Task: estimate the DFT (r2SCAN) result for the (001) surface of CuIn4 in P4/nbm (5.8 Å film) (remark: doubtful).
Answer: specific surface energy 0.45 J m⁻²

Task: estimate the vdW-DF result for a neutral Co-on-Te antisite in CoTeBr in C2/m (36-atom cell, from the pure elements) (remark: doubtful: it includes the strain energy of another functional's geometry).
Answer: formation energy E_f 1.92 eV

Q: What does DFT-LDA give for Pb substituting for Mn in Na3Mn2SbO6 in C2/m (1 in 6)?
A: The calculated largest gap near E_F is 0.788 eV and the calculated energy of the lowest unoccupied state relative to the highest occupied state is 0.788 eV.

Task: estimate the DFT (r2SCAN) result for a (001)-oriented monoclinic Sb₂Zn surface in P2₁/c, no. 14 (thickness t = 8.6 Å).
Answer: electron affinity χ 3.76 eV

Task: estimate the PBEsol+D3(BJ) result for a cesium substitutional on potassium in monoclinic CKNSe in P2₁/c, no. 14 (1 of 8 replaced).
Answer: calculated largest gap near E_F 3.765 eV and calculated energy of the lowest unoccupied state relative to the highest occupied state 3.765 eV

Q: What does PBEsol+SOC give for the (001) face of cubic MnTiF₆ (manganese(II) hexafluorotitanate) in Fm-3m, no. 225 (thickness t = 7.9 Å)?
A: The magnetic moment is 0.62 μ_B/atom.

Q: What does DFT-LDA give for a neutral native cadmium interstitial in monoclinic ordered Cd₀.₂₅Zn₀.₇₅S₀.₅Te₀.₅ in Pm, no. 6 (32-atom cell, chemical potentials of the pure elements) (remark: doubtful: it includes the strain energy of another functional's geometry)?
A: The formation energy E_f is 1.91 eV.

Task: estimate the SevenNet-0 (machine-learned potential) result for a (010)-oriented orthorhombic Cs₂PdS₂ surface in Immm, no. 71 (thickness t = 7.4 Å).
Answer: specific surface energy 0.29 J m⁻²

Task: estimate the DFT (r2SCAN) result for a (100)-oriented monoclinic CaClInO₂ surface in C2/m, no. 12 (thickness t = 21.6 Å).
Answer: specific surface energy 0.84 J m⁻²

Q: What does hybrid DFT (HSE06) give for Cd substituting for Ga (site 1 of 2) in Cu11Ga3 in Pm (1 in 6)?
A: The substitutional energy is 0.65 eV.

Q: What does DFT (PBEsol) give for a neutral C vacancy (next to 4 Nb and 2 Ti) in Ti5Nb3C2N6 in Pm (32-atom cell, from the pure elements)?
A: The formation energy E_f is 0.53 eV.

Task: estimate the DFT (PBEsol) result for monoclinic BRbS₃ in P2₁/c, no. 14.
Answer: volume per atom 23.1 Å³ per atom
As measured, BRbS3 (P21/c) has a volume of 23.33 Å³/atom (diffraction).